First-principles data

With GGA-PBE, we obtain for a freestanding sheet of tin monoxide (SnO) (in-plane ε_xx = ε_yy = +1.5%) an average nearest-neighbor distance ⟨d_NN⟩ of 2.272 Å, a vertical height h between the lowest and highest atoms of 2.321 Å, a minimum first-shell distance around O of 2.272 Å and a longest O–X distance (X = first-shell neighbor) of 2.272 Å.

With GGA-PBEsol, we obtain for Nb6InSi [Pm-3] a mean atomic volume of 17.2 A^3/atom.

With GGA-PBEsol, we obtain for κ-AlCo3C [Pm-3m] (in the unit cell of MgCo3C) (remark: doubtful) a DOS within ~0.2 eV of E_F of 0.541 states/eV per atom.

Calculations on B2 CoGa [Pm-3m] (-1.5% biaxial strain in the (001) plane) with PET-MAD-S 1.6 (machine-learned potential) yield an energy relative to the unstrained structure of 3.659 meV/atom and a mean in-plane stress (negative in compression) of -3.132 GPa.

With rev-vdW-DF2, we obtain for monoclinic NbHfSe2Te2 [P2/m] a mass per unit volume of 7.404 g/cm3, an average nearest-neighbor distance ⟨d_NN⟩ of 2.699 Å, a lattice parameter along the a axis of 6.361 Å, a cell parameter along the b axis of 3.673 Å, a c-axis lattice parameter of 6.576 Å and a conventional unit cell angle β of 92.31 °.

With r²SCAN, we obtain for trigonal Hf5NbCN5 [P3m1] (remark: doubtful: it includes the strain energy of another functional's geometry) an E_f of -1.65 eV atom⁻¹.

Experimentally, ZrMo2O8 (C2/c) has a volume of 13.00 Å³/atom (diffraction). Calculations on ZrMo2O8 [C2/c] with SevenNet-0 (machine-learned potential) yield a mean atomic volume of 13.7 A^3/atom.

Calculations on tetragonal Ba2GaTaO6 [P4/mmm] with GGA-PBEsol yield a bulk modulus B of 163 GPa.

With GGA-PBEsol, we obtain for monoclinic CdZnO2 [Cm] ((001) biaxial strain, ε = +2%) a longest Zn–X distance (X = first-shell neighbor) of 2.015 Å and a lattice strain perpendicular to the (001) planes of -3.169 %.

Calculations on trigonal Ag4AlGa3O8 [P-3m1] with GGA-PBE yield a mean atomic volume of 12.2 A^3/atom.

With GGA-PBEsol, we obtain for CoPt3GeSi3 [Pm] (-1% biaxial strain in the (010) plane) a DOS within ~0.2 eV of E_F of 0.289 states/eV per atom.

Calculations on hcp cadmium (+2.25% strain applied along the [11-20] axis) with GGA-PBEsol yield a lowest optical-branch frequency at the BZ center (negative for an imaginary mode) of 39.24 cm^-1.